At the r²SCAN level, Br2ClInSr (010) (P21/m) (thickness t = 7.1 Å) shows an ionization potential (IP) of 5.66 eV.
According to r2SCAN+rVV10, CaO3Sn (11-20) (R-3) (thickness t = 8.3 Å) has an ionization potential (IP) of 6.54 eV. Experiment gives CaO3Sn (Pnma) an ionisation energy of 8.207 eV (film, 17 nm, in situ UPS).
According to AM05, CsS2SeTi (100) (P-1) (thickness t = 10.8 Å) has an ionization potential (IP) of 4.70 eV.
At the HSE06 level, BaO6RuV (11-20) (P312) (thickness t = 5.1 Å) (remark: not the ground state) shows an ionization potential (IP) of 6.84 eV.